Simulation summary

Within r2SCAN+rVV10, the (10-10) surface of Th2CAs in P63/mmc is found to have a WF of 3.41 eV.
A dilute Cu solute in trigonal Nb₄Al₄Si₇C₁₄ in P3m1, #156 was studied in DFT (r2SCAN), where its ΔH_sol(Cu) equals 2.11 eV, its solution enthalpy ΔH_sol of Cu at the solid solubility limit equals 2.27 eV and its Cu impurity relaxation volume Ω_rel equals -0.8 Å3.
Within DFT (r2SCAN), K4H(OH)3 in R3m is found to have an average volume per atom of 16.1 Å^3/atom.
Within DFT (r2SCAN), interstitial N in Sr3LaAl8 in R3m is found to have an E_bind (single N interstitial) of 1.01 eV, a volume change on inserting one N atom of 11.5 Å3 and a change in total magnetization of the cell upon insertion of one N atom of 0.00 μB.
Sr7Bi2Sn23O32 in P1 was studied in DFT (r2SCAN), where its crystallographic density D_x equals 5.89 g/cc, its energy relative to competing phases equals 118 meV/atom and its cohesive energy per atom equals 4.58 eV per atom.
YBiSc2(BO3)4 in P-1 was studied in DFT (r2SCAN), where its bulk elastic modulus equals 156 GPa.
post-perovskite CaIrO₃ was studied in DFT (r2SCAN), where its formation energy equals -1.90 eV per atom.
Within DFT (r2SCAN), triclinic Sc₁₇RuTaMo₂O₃₆ in P1, #1 is found to have a crystallographic density D_x of 4.68 g/cc, an energy relative to competing phases of 26 meV/atom and a cohesive energy per atom of 6.86 eV per atom.
Within r2SCAN+rVV10, Ag2PdCl4 in Pbca is found to have a crystallographic density D_x of 4.92 g/cc, an energy relative to competing phases of 6 meV/atom and a cohesive energy per atom of 2.97 eV per atom.
orthorhombic Ga₃AsTe₂Se in Pmm2, #25 was studied in r2SCAN+rVV10, where its average volume per atom equals 27.1 Å^3/atom.
Within DFT (r2SCAN), SrZn12 in I4/mmm is found to have a net magnetic moment μ of 0.00 μ_B/atom.
tetragonal Fe₄CoSiB₂ in I4/mcm, #140 was studied in DFT (r2SCAN), where its shear modulus equals 110 GPa and its modulus of elasticity equals 280 GPa.
Within r2SCAN+U, orthorhombic Na₃Dy₄Cu₂₄PdO₃₂ in Imm2, #44 (remark: 4f levels left out) is found to have a calculated E_g of 0.00 eV.
Within DFT (r2SCAN), Sr2PaN3 in C2/m is found to have a net magnetic moment μ of 0.00 μ_B/atom.
Within DFT (r2SCAN), orthorhombic LaErO₃ in Pnma, #62 (remark: 4f moments left out) is found to have a net magnetic moment μ of 0.00 μ_B/atom.
rhombohedral Li₂Mg₂Hf₃N₆ in R3̄m, #166 was studied in DFT (r2SCAN), where its formation energy equals -1.54 eV per atom.
orthorhombic TaWCoBi in Cmcm, #63 was studied in DFT (r2SCAN), where its average volume per atom equals 19.2 Å^3/atom.
Within DFT (r2SCAN), cubic Ni₇Pd in Fm3̄m, #225 (element: Pd) is found to have a surface energy for the energetically favored orientation and termination of 1.69 J/m^2 and a WF of the most easily formed facet in its most stable termination of 4.82 eV.
Within DFT-PBEsol, WB2 in R-3m is found to have a shear modulus of 249 GPa and a modulus of elasticity of 598 GPa.
Within r2SCAN+U, monoclinic Li₃Zn₁₄Ni₁₃Si₂O₃₂ in C2/m, #12 is found to have a shear modulus of 78 GPa and a modulus of elasticity of 206 GPa.
Within r2SCAN+rVV10, the (1 1 0) monoclinic CaMgCdTe₃ surface in Cc, #9 is found to have a surface energy per unit area of 0.38 J/m^2.
monoclinic Ca₇Mn₁₆BeAs₁₆ in Cm, #8 was studied in DFT (r2SCAN), where its shear modulus equals 37 GPa and its modulus of elasticity equals 91 GPa.
MnReO5 in P-1 was studied in DFT (r2SCAN), where its net magnetic moment μ equals 0.00 μ_B/atom.
tetragonal MgCdS₂ in P4̄m2, #115 was studied in DFT (r2SCAN), where its crystallographic density D_x equals 3.49 g/cc, its energy relative to competing phases equals 16 meV/atom and its cohesive energy per atom equals 3.39 eV per atom.
monoclinic Cs₃Rb₃Sr₄Nb₂O₁₂ in C2/m, #12 was studied in PBEsol ΔSCF, scaled to measurement, where its estimated energy of the first Ce³⁺ 4f–5d absorption band equals 2.31 eV.
Ga2TeSe in P-6m2 was studied in r2SCAN+rVV10, where its shear modulus equals 18 GPa and its modulus of elasticity equals 45 GPa.
Within DFT (r2SCAN), monoclinic Ti₄Ni₁₁Pt in C2/m, #12 is found to have an average volume per atom of 11.8 Å^3/atom.
tetragonal HgBe₃Se₄ in I4̄2m, #121 was studied in r2SCAN+rVV10, where its average volume per atom equals 19.6 Å^3/atom.
Ca3ZnO4 in P63mc was studied in r2SCAN (on a learned potential's structures, which DFT didn't relax again where its forces were small, with any size correction from that potential's own relaxations), where its migration energy E_m of Cu_i along the easiest route equals 0.61 eV.
Within DFT (r2SCAN), SnAs2O7 in P21 is found to have a shear modulus of 31 GPa and a modulus of elasticity of 77 GPa.
Within DFT (r2SCAN), trigonal Hf₂TlB₃ in P3̄m1, #164 is found to have an average volume per atom of 13.4 Å^3/atom.
Within DFT (r2SCAN), tetragonal Ta₂CN in I4₁/amd, #141 is found to have a net magnetic moment μ of 0.00 μ_B/atom.